Relaxed structures from a DFT study of interstitial Pd in La2O3 (Ia-3)

They can include metastable forms and reference structures, such as a clean host or a free molecule. Learned potentials proposed many of the starting structures, and made any amorphous part.

A periodic cell (La32O48Pd, charge +1, atomic moments summing to 1 μB), relaxed in r2SCAN with forces of up to 0.20 eV/Å left:
81
Lattice="0 0 -11.3787 0 11.3787 0 11.3787 0 0" pbc="T T T"
La 2.837 8.844 -11.37
O 4.1 1.467 -10.227
O 7.269 4.226 -10.248
O 9.785 9.95 -10.222
O 1.405 7.036 -10.108
O 10.231 1.571 -9.927
O 1.188 4.076 -9.88
O 6.8 7.275 -9.943
O 4.513 9.785 -9.927
O 7.153 1.166 -9.811
O 4.25 4.521 -9.812
O 9.793 7.007 -9.75
O 1.476 10.224 -9.808
La 5.696 2.835 -8.883
Pd 11.166 5.639 -8.868
La 11.376 8.656 -8.818
La 8.088 5.708 -8.554
La 8.843 0.018 -8.542
La 2.659 5.672 -8.48
La 3.2 11.37 -8.537
La 0.054 2.719 -8.213
La 5.698 8.561 -8.21
O 9.984 4.561 -7.419
O 1.489 1.095 -7.253
O 4.269 6.874 -7.252
O 7.156 10.228 -7.276
O 4.546 1.583 -7.16
O 6.855 4.104 -7.16
O 1.201 7.303 -7.104
O 10.201 9.832 -7.134
O 9.798 1.476 -6.853
O 1.658 4.212 -6.835
O 7.263 7.166 -6.847
O 4.119 9.922 -6.849
La 5.7 0 -5.692
La 11.374 0 -5.665
La 2.869 2.498 -5.683
La 8.522 3.158 -5.701
La 0.062 5.693 -5.655
La 5.706 5.696 -5.671
La 2.861 8.23 -5.674
La 8.528 8.864 -5.69
O 9.814 7.149 -4.56
O 7.304 1.476 -4.545
O 4.13 4.213 -4.536
O 1.589 9.925 -4.517
O 10.211 4.089 -4.282
O 1.174 1.569 -4.225
O 4.539 7.27 -4.215
O 6.845 9.793 -4.223
O 4.246 1.141 -4.087
O 7.155 4.513 -4.117
O 1.466 6.849 -4.081
O 9.91 10.222 -4.099
La 5.697 2.829 -3.169
La 11.376 8.557 -3.195
La 3.2 5.678 -2.874
La 8.834 5.7 -2.908
La 2.529 11.37 -2.829
La 8.2 11.376 -2.843
La 11.367 2.803 -2.564
La 5.683 8.538 -2.514
O 9.917 1.157 -1.599
O 1.463 4.499 -1.646
O 7.14 6.856 -1.614
O 6.862 1.584 -1.462
O 4.517 4.085 -1.476
O 10.186 7.299 -1.506
O 1.171 9.762 -1.451
O 4.194 10.182 -1.539
O 1.581 1.459 -1.171
O 9.788 4.239 -1.225
O 7.259 9.922 -1.16
O 4.062 7.133 -1.144
La 0.024 5.704 -0.271
La 5.683 0.007 -0.008
La 8.546 2.523 -0.006
La 2.849 3.161 -0.008
La 5.692 5.673 -0.035
La 8.503 8.236 -0.013
La 11.373 11.375 -0.023

A periodic cell (La32O48Pd), relaxed in r2SCAN with forces of up to 0.24 eV/Å left:
81
Lattice="0 0 -11.3787 0 11.3787 0 11.3787 0 0" pbc="T T T"
La 8.538 2.513 -11.37
La 2.865 3.137 -11.361
La 5.719 5.664 -11.356
La 8.542 8.183 -11.376
La 2.86 8.857 -11.375
La 5.674 11.374 -11.355
O 4.092 1.433 -10.175
O 7.299 4.212 -10.191
O 1.596 7.141 -10.22
O 9.806 9.902 -10.23
O 10.223 1.582 -9.92
O 1.189 4.087 -9.912
O 6.874 7.259 -9.904
O 4.527 9.777 -9.9
O 7.143 1.158 -9.792
O 4.257 4.496 -9.788
O 9.93 6.825 -9.803
O 1.471 10.218 -9.817
La 0.01 8.52 -8.97
La 5.698 2.825 -8.841
La 8.85 0.012 -8.537
La 2.562 5.655 -8.526
La 8.233 5.68 -8.517
La 3.154 11.343 -8.493
La 0.012 2.845 -8.212
La 5.711 8.522 -8.205
O 9.944 4.533 -7.253
O 4.294 6.817 -7.263
O 7.138 10.214 -7.27
O 1.448 1.16 -7.249
O 4.53 1.567 -7.139
O 6.87 4.084 -7.137
O 1.328 7.124 -7.145
O 10.086 9.93 -7.148
O 9.775 1.507 -6.868
O 1.614 4.18 -6.855
O 7.296 7.142 -6.838
O 4.142 9.894 -6.827
Pd 0.16 8.663 -6.223
La 2.866 2.505 -5.681
La 8.545 3.17 -5.674
La 5.727 5.662 -5.673
La 2.977 8.165 -5.652
La 8.495 8.854 -5.656
La 5.705 11.375 -5.682
La 11.326 0.119 -5.628
La 0.043 5.629 -5.648
O 7.293 1.453 -4.515
O 4.13 4.203 -4.517
O 9.789 7.126 -4.489
O 1.566 9.891 -4.541
O 1.187 1.601 -4.196
O 10.239 4.07 -4.207
O 4.601 7.233 -4.183
O 6.833 9.786 -4.203
O 4.242 1.139 -4.087
O 7.169 4.507 -4.079
O 1.507 6.794 -4.039
O 9.891 10.241 -4.04
La 5.705 2.823 -3.152
La 0.006 8.519 -3.156
La 3.204 5.66 -2.817
La 8.876 5.675 -2.824
La 2.52 11.361 -2.848
La 8.2 11.368 -2.813
La 0.017 2.84 -2.485
La 5.709 8.522 -2.479
O 9.924 1.162 -1.574
O 1.489 4.498 -1.558
O 7.169 6.834 -1.565
O 4.227 10.209 -1.577
O 1.175 9.786 -1.462
O 6.847 1.575 -1.433
O 4.554 4.072 -1.433
O 10.235 7.258 -1.443
O 1.611 1.437 -1.159
O 9.81 4.215 -1.143
O 4.129 7.136 -1.126
O 7.268 9.903 -1.122
La 0.008 -0.001 -0.005
La 0.021 5.665 0.001

A periodic cell (La32O48Pd, charge -1, atomic moments summing to 0.7 μB), relaxed in r2SCAN with forces of up to 0.20 eV/Å left:
81
Lattice="0 0 -11.3787 0 11.3787 0 11.3787 0 0" pbc="T T T"
La 5.736 -0.001 -11.372
La 8.546 2.495 -11.372
La 11.348 5.611 -11.352
La 8.567 8.208 -11.365
La 2.929 8.889 -11.373
La 0.011 11.35 -11.348
O 4.128 1.465 -10.231
O 7.284 4.219 -10.226
O 1.646 7.134 -10.218
O 9.61 9.968 -10.067
O 10.226 1.6 -9.906
O 1.186 4.079 -9.91
O 6.841 7.263 -9.907
O 4.585 9.81 -9.897
O 7.146 1.183 -9.778
O 4.24 4.533 -9.803
O 9.892 6.761 -9.702
O 1.494 10.316 -9.706
La 5.689 2.854 -8.869
La 11.355 8.546 -8.904
La 3.21 0.016 -8.524
La 8.841 0.033 -8.488
La 2.527 5.694 -8.543
La 8.193 5.68 -8.521
La 0.021 2.832 -8.199
La 5.715 8.537 -8.198
O 1.5 1.186 -7.262
O 9.92 4.502 -7.275
O 4.243 6.847 -7.284
O 1.171 7.268 -7.17
O 7.146 10.222 -7.249
O 4.558 1.604 -7.138
O 6.841 4.085 -7.141
O 10.229 9.807 -7.129
O 1.601 4.229 -6.853
O 9.838 1.486 -6.814
O 7.266 7.15 -6.83
O 4.129 9.915 -6.835
La 0.03 0.008 -5.713
La 5.705 0.003 -5.675
La 2.864 2.533 -5.691
La 8.545 3.164 -5.691
La 0.004 5.679 -5.72
La 5.681 5.679 -5.684
La 2.86 8.193 -5.714
La 8.545 8.869 -5.709
O 9.802 7.148 -4.586
O 1.606 9.914 -4.583
O 7.303 1.45 -4.521
O 4.093 4.242 -4.506
O 1.194 1.593 -4.233
O 10.232 4.082 -4.242
O 1.478 6.83 -4.152
O 4.537 7.277 -4.226
O 6.873 9.792 -4.223
O 4.266 1.187 -4.117
O 7.136 4.507 -4.125
O 9.926 10.235 -4.142
La 0.01 8.536 -3.286
La 5.706 2.845 -3.169
La 2.565 0.022 -2.859
La 8.861 5.646 -2.872
La 3.16 5.715 -2.825
La 8.244 11.358 -2.831
La 0.017 2.821 -2.516
La 5.724 8.529 -2.517
O 9.94 1.14 -1.574
O 1.466 4.509 -1.581
O 7.149 6.833 -1.599
O 10.138 7.069 -1.583
O 1.375 9.892 -1.584
O 4.311 10.245 -1.587
O 6.869 1.58 -1.466
O 4.534 4.109 -1.47
O 1.603 1.474 -1.166
O 9.784 4.159 -1.176
O 4.138 7.165 -1.159
O 7.305 9.9 -1.161
Pd 0.118 8.432 -0.526
La 2.859 3.16 -0.007
La 5.711 5.692 -0.008

A periodic cell (La32O48Pd, charge -3, atomic moments summing to 0.4 μB), relaxed in r2SCAN with forces of up to 0.11 eV/Å left:
81
Lattice="0 0 -11.3787 0 11.3787 0 11.3787 0 0" pbc="T T T"
La 8.565 2.44 -11.376
La 2.775 3.054 -11.353
La 11.322 5.627 -11.35
La 8.488 8.299 -11.323
La 2.877 8.725 -11.345
La 5.844 11.113 -11.162
Pd 5.742 7.608 -10.444
O 9.992 9.811 -10.306
O 4.103 1.378 -10.161
O 7.318 4.2 -10.225
O 1.526 7.074 -10.202
O 10.233 1.488 -9.927
O 1.117 4.033 -9.91
O 4.216 4.353 -9.895
O 9.805 6.821 -9.76
O 7.232 9.732 -9.757
O 4.341 9.801 -9.787
O 7.172 1.254 -9.738
O 1.448 10.155 -9.746
La 5.654 2.786 -8.838
La 0.003 8.454 -8.845
La 2.619 5.659 -8.588
La 8.748 11.164 -8.636
La 8.181 5.623 -8.5
La 3.118 11.367 -8.503
La 11.338 2.77 -8.212
La 5.752 8.738 -8.042
O 9.875 4.472 -7.305
O 1.403 1.129 -7.246
O 6.845 4.084 -7.15
O 4.204 6.79 -7.191
O 1.197 7.186 -7.165
O 4.505 1.577 -7.101
O 10.196 9.689 -7.149
O 1.614 4.169 -6.963
O 7.203 10.346 -6.982
O 7.303 7.162 -6.881
O 9.789 1.415 -6.807
O 4.069 9.934 -6.764
La 8.51 3.099 -5.702
La 0.075 5.562 -5.66
La 5.686 5.67 -5.674
La 2.832 8.143 -5.689
La 11.345 11.316 -5.697
La 5.634 0.001 -5.586
La 2.757 2.523 -5.62
La 8.534 8.826 -5.619
O 4.204 4.151 -4.607
O 7.246 1.433 -4.503
O 9.812 7.087 -4.518
O 1.578 9.853 -4.512
O 10.142 4.012 -4.252
O 4.509 7.217 -4.257
O 1.113 1.414 -4.205
O 6.795 9.723 -4.185
O 7.149 4.475 -4.084
O 1.429 6.862 -4.126
O 9.908 10.157 -4.087
O 4.185 1.138 -4.026
La 5.687 2.774 -3.173
La -0.001 8.477 -3.147
La 3.04 5.537 -2.939
La 8.878 5.639 -2.851
La 2.528 11.279 -2.813
La 8.198 11.345 -2.838
La 0.036 2.822 -2.577
La 5.644 8.409 -2.478
O 7.139 6.718 -1.679
O 9.931 1.086 -1.586
O 4.322 3.881 -1.573
O 1.384 4.491 -1.491
O 10.235 7.222 -1.451
O 4.243 10.103 -1.504
O 6.881 1.538 -1.426
O 1.194 9.711 -1.448
O 3.95 6.995 -1.338
O 7.343 9.85 -1.298
O 1.594 1.386 -1.195
O 9.771 4.169 -1.167
La 5.734 5.28 -0.282
La 0.046 11.312 0

A periodic cell (La32O48Pd, charge -4), relaxed in r2SCAN with forces of up to 0.15 eV/Å left:
81
Lattice="0 0 -11.3787 0 11.3787 0 11.3787 0 0" pbc="T T T"
La 8.517 2.535 -11.363
La 5.678 0.008 -11.34
La 5.66 5.643 -11.324
La 8.565 8.154 -11.319
O 1.577 7.145 -10.297
O 4.082 1.479 -10.202
O 9.765 9.912 -10.211
O 7.241 4.176 -10.15
O 1.103 4.067 -9.966
O 1.446 10.255 -9.959
O 10.177 1.548 -9.94
O 6.829 7.258 -9.903
O 4.516 9.771 -9.943
O 4.178 4.456 -9.763
O 9.896 6.79 -9.809
O 7.116 1.189 -9.726
La 0.007 8.601 -8.866
La 5.629 2.811 -8.787
La 2.462 5.651 -8.592
La 8.18 5.665 -8.525
La 3.054 11.335 -8.537
La 8.766 11.304 -8.499
La 11.317 2.809 -8.245
La 5.638 8.526 -8.239
O 1.419 1.253 -7.322
O 9.839 4.437 -7.299
O 4.132 6.885 -7.341
O 0.947 7.053 -7.313
O 10.05 9.726 -7.193
O 7.051 10.192 -7.212
O 4.467 1.562 -7.113
O 6.772 4.15 -7.097
O 7.234 7.138 -6.999
O 4.081 9.921 -6.972
O 9.705 1.423 -6.926
O 1.568 4.184 -6.916
La 2.549 8.347 -6.098
La 11.348 11.271 -5.801
La 2.803 2.541 -5.703
La 8.448 3.085 -5.702
La 11.344 5.59 -5.71
La 5.792 5.819 -5.574
La 5.534 11.244 -5.59
La 8.372 8.727 -5.548
O 7.166 1.436 -4.554
O 9.901 7.115 -4.616
O 4.069 4.323 -4.483
O 1.376 9.941 -4.547
O 1.149 1.615 -4.271
O 10.119 4.04 -4.256
O 4.138 1.211 -4.104
O 7.107 4.34 -4.096
O 1.355 6.657 -4.131
O 7.057 7.161 -4.137
O 6.875 9.978 -4.115
O 9.848 10.13 -4.072
Pd 3.686 8.419 -3.742
La 5.622 2.812 -3.167
La 0.014 8.473 -3.226
La 8.701 5.769 -2.983
La 8.231 0.052 -2.881
La 2.493 11.297 -2.898
La 3.085 5.687 -2.805
La 11.332 2.838 -2.558
La 6.007 8.467 -2.475
O 9.903 1.204 -1.591
O 1.433 4.518 -1.603
O 10.189 7.271 -1.489
O 1.094 9.787 -1.503
O 6.848 1.624 -1.443
O 4.468 4.067 -1.439
O 4.155 10.487 -1.39
O 7.244 6.679 -1.331
O 1.525 1.466 -1.172
O 9.774 4.205 -1.149
O 4.18 7.088 -1.074
O 7.373 9.947 -1.102
La 2.871 8.88 -0.099
La 11.337 11.357 -0.055
La 2.807 3.111 -0.009
La 11.324 5.688 -0.038

A periodic cell (La32O48Pd, charge -4), relaxed in r2SCAN with forces of up to 0.13 eV/Å left:
81
Lattice="0 0 -11.3787 0 11.3787 0 11.3787 0 0" pbc="T T T"
La 0.041 0.021 -11.358
La 2.883 3.139 -11.353
La 5.708 5.674 -11.368
La 2.89 8.834 -11.374
La 8.507 8.281 -11.35
O 1.622 7.088 -10.253
O 9.938 9.884 -10.31
O 4.166 1.44 -10.226
O 7.345 4.25 -10.248
O 7.219 1.228 -10.027
O 10.241 1.604 -9.906
O 1.157 4.044 -9.885
O 6.836 7.211 -9.93
O 4.479 9.767 -9.93
O 4.22 4.556 -9.82
O 9.934 6.838 -9.806
O 1.499 10.216 -9.797
La 0.025 8.523 -8.912
La 5.858 2.746 -8.772
La 3.2 0.009 -8.563
La 8.196 5.741 -8.553
La 8.625 11.318 -8.618
La 2.543 5.653 -8.537
La 5.758 8.589 -8.263
La 11.346 2.793 -8.163
O 1.472 1.15 -7.311
O 7.24 1.591 -7.25
O 9.867 4.504 -7.308
O 4.226 6.867 -7.293
O 4.372 1.651 -7.189
O 6.688 4.389 -7.218
O 1.206 7.261 -7.178
O 10.304 9.641 -7.168
O 7.192 10.065 -7.223
O 1.551 4.223 -6.851
O 4.137 9.954 -6.889
O 7.323 7.18 -6.816
Pd 9.572 1.04 -5.986
La 5.903 0.206 -5.856
La 8.27 3.293 -5.752
La 2.854 2.529 -5.681
La 11.342 5.698 -5.711
La 5.669 5.801 -5.68
La 2.901 8.217 -5.736
La 8.618 8.887 -5.679
La 0.365 11.073 -5.734
O 4.082 4.272 -4.519
O 9.82 7.127 -4.5
O 7.194 1.607 -4.365
O 1.809 9.803 -4.332
O 6.942 9.867 -4.254
O 1.341 1.476 -4.197
O 10.256 4.217 -4.202
O 1.494 6.789 -4.16
O 4.525 7.339 -4.225
O 4.28 1.198 -4.131
O 7.097 4.62 -4.072
O 10.091 10.024 -4.011
La 5.671 2.831 -3.105
La 0.087 8.466 -3.08
La 8.337 0.066 -2.964
La 2.654 0.016 -2.783
La 3.172 5.695 -2.836
La 8.898 5.702 -2.837
La 11.377 2.775 -2.671
La 5.772 8.577 -2.567
O 9.992 1.165 -1.585
O 1.471 4.512 -1.612
O 7.169 6.872 -1.592
O 4.302 10.144 -1.58
O 6.94 1.601 -1.499
O 4.511 4.124 -1.432
O 10.262 7.242 -1.42
O 1.218 9.797 -1.403
O 7.378 9.916 -1.307
O 1.627 1.471 -1.155
O 9.84 4.215 -1.211
O 4.136 7.141 -1.18
La 8.587 2.527 -0.041
La 11.374 5.621 -0.003
La 5.823 11.313 -0.002

A periodic cell (La32O48Pd, charge -4, atomic moments summing to 0.8 μB), relaxed in r2SCAN with forces of up to 0.13 eV/Å left:
81
Lattice="0 0 -11.3787 0 11.3787 0 11.3787 0 0" pbc="T T T"
La 8.516 2.547 -11.374
La 5.649 11.361 -11.357
La 5.67 5.636 -11.323
La 8.553 8.16 -11.328
O 4.076 1.461 -10.194
O 1.606 7.165 -10.192
O 9.755 9.921 -10.203
O 7.257 4.166 -10.142
O 1.128 4.088 -9.968
O 10.161 1.564 -9.931
O 6.838 7.248 -9.896
O 4.515 9.752 -9.939
O 1.432 10.249 -9.948
O 9.919 6.828 -9.828
O 7.109 1.166 -9.74
O 4.191 4.447 -9.745
La 0.003 8.589 -8.868
La 5.642 2.802 -8.795
La 2.469 5.646 -8.574
La 3.065 11.321 -8.557
La 8.21 5.67 -8.547
La 8.771 11.306 -8.502
La 11.328 2.81 -8.258
La 5.648 8.515 -8.234
O 1.42 1.219 -7.32
O 9.843 4.421 -7.322
O 4.154 6.879 -7.27
O 0.957 7.075 -7.299
O 10.079 9.737 -7.179
O 7.053 10.192 -7.216
O 4.474 1.559 -7.116
O 6.782 4.148 -7.1
O 7.264 7.13 -7.003
O 4.075 9.913 -6.961
O 9.717 1.413 -6.904
O 1.562 4.166 -6.924
La 2.561 8.334 -6.059
La 11.324 11.275 -5.771
La 2.8 2.541 -5.707
La 8.451 3.092 -5.708
La 11.338 5.591 -5.727
La 5.792 5.794 -5.589
La 5.549 11.258 -5.6
La 8.385 8.723 -5.533
O 7.181 1.432 -4.556
O 9.909 7.115 -4.599
O 1.413 9.926 -4.581
O 4.077 4.326 -4.503
O 1.113 1.61 -4.277
O 10.112 4.029 -4.269
O 1.417 6.639 -4.275
O 4.134 1.211 -4.114
O 7.11 4.335 -4.103
O 7.036 7.158 -4.149
O 6.861 9.97 -4.121
O 9.859 10.18 -4.082
Pd 3.553 8.464 -3.579
La 5.612 2.826 -3.168
La 0.084 8.417 -3.184
La 8.704 5.772 -2.978
La 8.213 0.042 -2.864
La 2.462 11.347 -2.89
La 3.048 5.711 -2.757
La 11.315 2.852 -2.551
La 6.005 8.438 -2.488
O 9.883 1.214 -1.596
O 1.442 4.451 -1.62
O 10.12 7.303 -1.511
O 1.039 9.893 -1.525
O 6.83 1.622 -1.444
O 4.468 4.059 -1.429
O 4.125 10.46 -1.434
O 7.239 6.672 -1.342
O 1.524 1.474 -1.175
O 9.785 4.226 -1.16
O 7.342 9.942 -1.11
O 4.254 7.101 -1.03
La 2.807 8.823 -0.162
La 0.024 5.767 -0.111
La 11.328 11.37 -0.051
La 2.805 3.108 -0.003

A periodic cell (La32O48Pd, charge -2), relaxed in r2SCAN with forces of up to 0.23 eV/Å left:
81
Lattice="0 0 -11.3787 0 11.3787 0 11.3787 0 0" pbc="T T T"
La 8.513 2.516 -11.371
La 5.658 5.643 -11.342
La 8.553 8.166 -11.341
O 1.562 7.134 -10.275
O 4.094 1.473 -10.207
O 7.248 4.171 -10.165
O 9.773 9.898 -10.212
O 10.185 1.537 -9.928
O 1.115 4.076 -9.946
O 6.818 7.259 -9.915
O 4.51 9.783 -9.944
O 4.185 4.468 -9.755
O 9.899 6.822 -9.819
O 1.441 10.209 -9.839
O 7.122 1.157 -9.746
La 11.335 8.53 -8.904
La 5.662 2.824 -8.81
La 3.117 0.018 -8.587
La 2.477 5.656 -8.578
La 8.185 5.663 -8.546
La 8.797 11.301 -8.51
La 11.332 2.795 -8.241
La 5.64 8.51 -8.24
O 1.409 1.141 -7.282
O 9.863 4.441 -7.328
O 0.98 7.122 -7.291
O 4.148 6.893 -7.239
O 10.208 9.779 -7.179
O 7.06 10.177 -7.233
O 4.469 1.575 -7.138
O 6.785 4.164 -7.108
O 7.253 7.138 -7.01
O 4.002 9.932 -6.973
O 9.7 1.431 -6.898
O 1.57 4.168 -6.922
La 2.567 8.338 -6.029
La 2.797 2.527 -5.701
La 8.448 3.122 -5.715
La 11.342 5.594 -5.714
La 11.24 11.375 -5.688
La 5.801 5.793 -5.598
La 5.572 11.287 -5.625
La 8.361 8.72 -5.548
O 1.395 9.936 -4.676
O 7.19 1.439 -4.557
O 9.903 7.132 -4.616
O 4.07 4.31 -4.504
O 10.128 4.035 -4.265
O 1.101 1.61 -4.248
O 1.381 6.682 -4.178
O 7.05 7.169 -4.165
O 4.135 1.188 -4.122
O 7.11 4.345 -4.102
O 6.851 9.976 -4.141
O 9.854 10.183 -4.064
Pd 3.546 8.441 -3.527
La 5.616 2.818 -3.176
La 0.004 8.478 -3.235
La 8.711 5.771 -2.989
La 2.473 11.341 -2.89
La 8.199 0.048 -2.849
La 3.086 5.641 -2.815
La 11.32 2.86 -2.531
La 6.026 8.451 -2.506
O 9.909 1.186 -1.591
O 1.431 4.524 -1.593
O 6.83 1.61 -1.454
O 10.203 7.28 -1.502
O 1.105 9.789 -1.501
O 4.138 10.412 -1.458
O 4.457 4.057 -1.447
O 7.244 6.69 -1.356
O 1.54 1.454 -1.167
O 9.773 4.2 -1.14
O 4.148 7.079 -1.076
O 7.348 9.939 -1.117
La 2.871 8.857 -0.08
La 2.807 3.121 0
La 11.319 5.677 -0.045
La 5.671 11.37 0
La 11.346 11.354 -0.037

A periodic cell (La32O48Pd, charge -2), relaxed in r2SCAN with forces of up to 0.11 eV/Å left:
81
Lattice="0 0 -11.3787 0 11.3787 0 11.3787 0 0" pbc="T T T"
La 8.548 2.436 -11.354
La 2.783 3.043 -11.358
La 11.319 5.62 -11.358
La 0.045 11.301 -11.365
La 8.492 8.296 -11.328
La 2.88 8.723 -11.344
La 5.846 11.108 -11.162
Pd 5.759 7.612 -10.437
O 9.991 9.809 -10.304
O 4.098 1.375 -10.167
O 7.308 4.188 -10.212
O 1.531 7.058 -10.214
O 10.235 1.491 -9.915
O 1.13 4.035 -9.903
O 4.207 4.349 -9.889
O 9.811 6.811 -9.767
O 7.237 9.724 -9.761
O 4.343 9.786 -9.792
O 1.455 10.146 -9.763
O 7.169 1.248 -9.733
La 0.004 8.461 -8.864
La 5.656 2.783 -8.841
La 2.62 5.659 -8.59
La 8.749 11.161 -8.636
La 8.152 5.633 -8.511
La 3.12 11.346 -8.52
La 11.331 2.772 -8.201
La 5.748 8.729 -8.034
O 1.415 1.131 -7.258
O 9.859 4.497 -7.314
O 4.196 6.783 -7.181
O 1.179 7.197 -7.176
O 4.491 1.569 -7.103
O 6.836 4.081 -7.137
O 10.21 9.696 -7.144
O 7.208 10.341 -6.986
O 1.588 4.186 -6.869
O 7.294 7.159 -6.862
O 9.802 1.43 -6.791
O 4.067 9.927 -6.759
La 2.808 2.479 -5.677
La 8.517 3.106 -5.698
La 11.369 5.646 -5.745
La 5.676 5.668 -5.668
La 2.831 8.137 -5.69
La 11.35 11.328 -5.697
La 8.535 8.843 -5.617
La 5.653 11.369 -5.587
O 4.117 4.163 -4.581
O 7.252 1.442 -4.499
O 9.805 7.098 -4.537
O 1.581 9.856 -4.502
O 10.236 4.033 -4.268
O 1.148 1.508 -4.217
O 4.501 7.217 -4.242
O 6.801 9.734 -4.184
O 7.152 4.466 -4.082
O 1.412 6.781 -4.148
O 9.924 10.169 -4.079
O 4.196 1.136 -4.043
La 5.681 2.768 -3.16
La 0.004 8.474 -3.147
La 3.071 5.584 -2.897
La 8.893 5.642 -2.85
La 2.541 11.286 -2.807
La 8.196 11.344 -2.833
La 11.357 2.767 -2.528
La 5.665 8.423 -2.478
O 7.151 6.715 -1.685
O 9.927 1.093 -1.575
O 4.324 3.899 -1.564
O 1.367 4.459 -1.575
O 10.25 7.207 -1.463
O 1.196 9.708 -1.454
O 4.242 10.103 -1.511
O 6.874 1.54 -1.424
O 3.968 6.992 -1.338
O 7.345 9.848 -1.302
O 1.577 1.378 -1.192
O 9.762 4.152 -1.167
La 5.748 5.288 -0.27

A periodic cell (La32O48Pd, charge -4, atomic moments summing to 0.8 μB), relaxed in r2SCAN:
81
Lattice="0 0 -11.3787 0 11.3787 0 11.3787 0 0" pbc="T T T"
La 11.319 5.64 -11.356
La 0.116 0.002 -11.297
La 2.727 3.007 -11.292
La 8.518 8.336 -11.325
La 2.884 8.718 -11.333
La 5.85 11.122 -11.166
Pd 5.79 7.616 -10.444
O 10.009 9.837 -10.276
O 4.215 1.381 -10.207
O 7.301 4.212 -10.228
O 1.53 7.075 -10.209
O 10.146 1.5 -9.916
O 1.081 4.133 -9.896
O 4.19 4.353 -9.876
O 9.799 6.835 -9.768
O 7.239 9.737 -9.773
O 4.342 9.819 -9.794
O 7.179 1.252 -9.739
O 1.473 10.062 -9.732
La 5.666 2.789 -8.852
La 0.005 8.45 -8.837
La 3.078 0.054 -8.572
La 2.601 5.66 -8.592
La 8.742 11.17 -8.639
La 8.193 5.622 -8.505
La 0.025 2.711 -8.263
La 5.717 8.75 -8.048
O 9.883 4.474 -7.316
O 1.417 1.095 -7.154
O 6.855 4.091 -7.152
O 4.203 6.804 -7.19
O 1.192 7.175 -7.15
O 4.5 1.598 -7.113
O 10.185 9.677 -7.138
O 1.628 4.155 -6.962
O 7.187 10.337 -6.991
O 7.295 7.161 -6.884
O 9.796 1.404 -6.809
O 4.054 9.937 -6.753
La 8.529 3.095 -5.723
La 0.074 5.546 -5.669
La 5.682 5.667 -5.681
La 2.828 8.145 -5.684
La 11.341 11.31 -5.687
La 5.623 0.005 -5.603
La 2.748 2.51 -5.613
La 8.525 8.822 -5.621
O 4.203 4.152 -4.6
O 7.252 1.432 -4.513
O 9.807 7.085 -4.52
O 1.569 9.839 -4.5
O 10.138 4.012 -4.257
O 4.508 7.21 -4.256
O 1.103 1.408 -4.199
O 6.785 9.726 -4.191
O 7.149 4.477 -4.095
O 1.426 6.852 -4.111
O 9.898 10.146 -4.077
O 4.19 1.134 -4.031
La 5.685 2.772 -3.174
La 0 8.483 -3.133
La 3.03 5.512 -2.927
La 8.871 5.641 -2.853
La 2.528 11.272 -2.811
La 8.211 11.351 -2.835
La 0.037 2.816 -2.578
La 5.649 8.403 -2.48
O 7.125 6.702 -1.686
O 9.935 1.111 -1.579
O 4.324 3.856 -1.567
O 1.375 4.483 -1.484
O 10.226 7.235 -1.461
O 4.251 10.086 -1.511
O 6.885 1.531 -1.44
O 1.21 9.715 -1.432
O 1.606 1.397 -1.266
O 3.961 6.961 -1.334
O 7.353 9.844 -1.315
O 9.764 4.182 -1.173
La 5.685 5.285 -0.278
La 8.556 2.449 -0.001

A periodic cell (La32O48Pd, charge -3, atomic moments summing to 0.4 μB), relaxed in r2SCAN with forces of up to 0.10 eV/Å left:
81
Lattice="0 0 -11.3787 0 11.3787 0 11.3787 0 0" pbc="T T T"
La 8.513 2.529 -11.369
La 5.666 11.375 -11.356
La 5.665 5.642 -11.331
La 8.559 8.16 -11.33
O 1.577 7.148 -10.274
O 4.078 1.467 -10.196
O 7.248 4.171 -10.154
O 9.768 9.912 -10.215
O 1.112 4.075 -9.954
O 10.178 1.55 -9.937
O 6.829 7.256 -9.909
O 4.504 9.764 -9.939
O 1.445 10.253 -9.943
O 4.184 4.459 -9.757
O 9.903 6.814 -9.811
O 7.114 1.17 -9.739
La 0.002 8.59 -8.874
La 5.642 2.81 -8.797
La 2.467 5.649 -8.583
La 8.193 5.666 -8.539
La 3.068 11.342 -8.543
La 8.78 11.306 -8.508
La 11.323 2.808 -8.243
La 5.649 8.518 -8.234
O 1.421 1.224 -7.309
O 9.85 4.437 -7.309
O 4.143 6.887 -7.276
O 0.97 7.079 -7.299
O 10.089 9.738 -7.186
O 7.058 10.19 -7.229
O 4.472 1.568 -7.12
O 6.783 4.152 -7.098
O 7.247 7.133 -7.007
O 4.081 9.921 -6.953
O 9.717 1.416 -6.905
O 1.571 4.18 -6.915
La 2.564 8.358 -6.073
La 11.327 11.289 -5.784
La 2.8 2.537 -5.704
La 8.459 3.099 -5.707
La 11.347 5.598 -5.713
La 5.796 5.796 -5.595
La 8.365 8.726 -5.554
La 5.565 11.278 -5.616
O 7.193 1.435 -4.554
O 9.895 7.126 -4.614
O 1.406 9.933 -4.578
O 4.074 4.319 -4.492
O 1.116 1.609 -4.268
O 10.122 4.042 -4.261
O 1.37 6.662 -4.154
O 7.033 7.162 -4.155
O 4.139 1.202 -4.114
O 7.112 4.34 -4.102
O 6.852 9.974 -4.13
O 9.858 10.164 -4.086
Pd 3.546 8.424 -3.588
La 5.628 2.811 -3.171
La 0.01 8.474 -3.229
La 8.703 5.773 -2.987
La 8.214 0.043 -2.868
La 2.477 11.335 -2.892
La 3.089 5.656 -2.799
La 11.321 2.855 -2.55
La 6.006 8.452 -2.502
O 9.898 1.202 -1.606
O 1.432 4.52 -1.595
O 10.194 7.279 -1.495
O 1.091 9.798 -1.512
O 6.836 1.609 -1.447
O 4.466 4.053 -1.442
O 4.143 10.452 -1.429
O 7.241 6.689 -1.349
O 1.529 1.468 -1.181
O 9.772 4.21 -1.144
O 4.168 7.077 -1.055
O 7.351 9.938 -1.114
La 2.863 8.87 -0.099
La 11.336 11.357 -0.056
La 2.806 3.112 0.001
La 11.326 5.691 -0.036
